At the DFT-r2SCAN level, In3 Pd5 [Pbam, #55] shows an average volume per atom of 16.7 Å³ per atom. In the lab, In3 Pd5 (Pbam) shows a volume of 16.35 Å³/atom (diffraction). According to DFT-r2SCAN, Ga12 Ir1 Sc4 [Im-3m, #229] has an average volume per atom of 16.9 Å³ per atom.